DFT results

crystal & space group & case & lab value & theory & remark & result \\
\hline
Pb2HfNbO6 & P4/mmm & - & - & WC & doubtful: it includes the strain energy of another functional's geometry & formation energy -2.27 eV/atom \\
MoS2 & - & isolated sheet, +3% uniaxial strain along the shortest lattice vector & - & REBO (force field) & - & energy relative to the unstrained cell 11.11 meV/atom; uniaxial stress, positive in tension 4.066 N/m \\
CaSrMn2O6 & P4/mmm & - & - & DFT (LDA) & not the ground state & net magnetic moment 0.58 μB/atom \\
Y2Sc5N7 & R-3m & +1% isotropic strain within the (0001) plane & - & PET-MAD-S 1.6 (machine-learned potential) & - & volume 12.4 Å³/atom \\
Fe9CoPd2 & P4/mmm & +0.75% isotropic strain within the (001) plane & - & DFT-PBEsol & - & strain normal to the (001) plane -1.158 % \\
LiBO2 & I-42d & -1% uniaxial strain along [001] & unstrained LiBO2 (P21/c): optical gap = 7.56 eV (vacuum-UV transmission cutoff) & GW (G0W0 from PBE) & - & calculated band gap 9.96 eV \\
Ba2PbSnO6 & Fm-3m & - & - & RPBE & without LO-TO splitting & highest zone-center phonon frequency 629 cm-1 \\
RuCoNi2 & F-43m & - & - & DFT (r2SCAN) & - & calculated band gap 0.00 eV \\
ordered HgS0.5Se0.5 & P3m1 & -1% uniaxial deformation along [0001] & - & DFT (r2SCAN) & - & lowest optical phonon at the zone centre (negative if imaginary) 18.76 cm⁻¹ \\
ordered K0.5Rb0.5Au & Fm-3m & -0.8% isotropic strain within the (001) plane & - & DFT-PBE & doubtful: the gap is so narrow that the bands may be crossed or inverted & calculated band gap 0.04 eV \\
FePt2Ni & P2/m & - & - & DFT-PBEsol & - & net magnetic moment 1.07 μB/atom \\
ordered Ga0.5Al0.5Bi & P3m1 & - & - & DFT (LDA) & - & formation energy 0.06 eV/atom \\